Computed values

PBE+D3(BJ) gives 3R-ZrCl₂ a computed min. direct gap of 1.486 eV.
HSE06@PBE gives the (11-20) surface of MgZnSe2 (R3m) (6.2 Å film) a computed min. direct gap of 3.152 eV.
HSE06@PBE gives ordered Ge₀.₅Si₀.₅O₂ (Pc) a computed min. direct gap of 6.626 eV.
HSE06@PBE predicts that the (100) surface of CdZnO2 (Pmn21) (8.5 Å film) has a computed min. direct gap of 2.235 eV.
HSE06@PBE predicts that the (110) surface of rock-salt NaCl (Fm-3m) (4.0 Å film) has a computed min. direct gap of 5.769 eV. In experiments on bulk NaCl (NaCl type, Fm-3m), the band gap is 8.5 eV.
PBE+D3(BJ) predicts that ordered Mg₀.₅Zn₀.₅O (R3m) has a computed min. direct gap of 1.647 eV. In experiments on Mg0.5Zn0.5O (alloy, P63mc), the band gap is 4.5 eV (film).
rev-vdW-DF2 predicts that an ordered PbTe₀.₅S₀.₅(110) slab (P4/mmm) (9.4 Å film) has a computed min. direct gap of 0.157 eV.
HSE06@PBE predicts that ordered Ge₀.₁₂₅Si₀.₈₇₅ (Cmm2) has a computed min. direct gap of 0.942 eV.
PBEsol predicts that the (0001) surface of SnO2 (P3221) (10.4 Å film) has a computed min. direct gap of 1.807 eV. Measurements on bulk SnO2 (rutile, P42/mnm) find a band gap of 3.8 eV (powder, UV-vis-NIR diffuse reflectance).
HSE06 predicts that a Cu2 O1(111) slab (Pn-3m) (7.3 Å film) has a computed min. direct gap of 2.004 eV. Experiment gives bulk Cu2 O1 (Pn-3m) a band gap of 2.0 eV (bulk).
HSE06 predicts that Bi1 Ge1 Sb1 Te4 (R3m) (remark: doubtful: the step to a band edge, which was taken from another method's bands, may not hold here) has a computed min. direct gap of 0.486 eV. Measurements on Bi1 Ge1 Sb1 Te4 (trigonal, R-3m) find a band gap of 0.2 eV.
HSE06 predicts that a B4 MgO(10-10) slab (17.2 Å film) has a computed min. direct gap of 4.540 eV. As measured, bulk MgO (magnesia, Fm-3m) has a band gap of 7.8 eV.
PBE0@PBE predicts that a 2D sheet of ordered In₀.₅Al₀.₅Se₀.₅Te₀.₅ (P3m1) (3 layers) has a computed min. direct gap of 1.843 eV.
HSE06@PBE predicts that a Ge1 O3 Pb1(001) slab (C2/m) (13.4 Å film) has a computed min. direct gap of 2.307 eV.
WC predicts that an Al1 Ga1 N1 P1(010) slab (Cm) (7.0 Å film) has a computed min. direct gap of 0.999 eV.
LDA gives Hf1 S1 Se1 (P2/m) a computed min. direct gap of 0.637 eV.
PBEsol gives an ordered Sn₀.₅Ge₀.₅(10-10) slab (P-3m1) (3.7 Å film, hydrogen-capped) a computed min. direct gap of 0.384 eV.
HSE06@PBE gives an ordered Ga₀.₅Al₀.₅As(11-20) slab (P3m1) (10.1 Å film) a computed min. direct gap of 2.069 eV.
PBE predicts that an ordered Ga₀.₆Al₀.₄P(11-20) slab (R3m) (5.8 Å film) has a computed min. direct gap of 0.601 eV.
HSEsol gives a B1 SrS(001) slab (17.7 Å film) a computed min. direct gap of 3.212 eV. In experiments on bulk SrS (NaCl type, Fm-3m), the smallest direct gap is 4.83 eV (single crystal, 2 K, direct gap at X point).
HSE06 predicts that ordered CdSe₀.₄Te₀.₆ (Cm) has a computed min. direct gap of 1.215 eV.
HSE06@PBE gives a sheet of MgZnCl4 (C2/m) (1 layer) a computed min. direct gap of 6.147 eV.
PBE gives a (110) film of SiO2 (about 11 Å thick, with S for the outermost O) a computed min. direct gap of 3.371 eV.
PBE0@PBE gives a 2D sheet of S1 Se1 Sn1 (P3m1) (4 layers) a computed min. direct gap of 2.363 eV.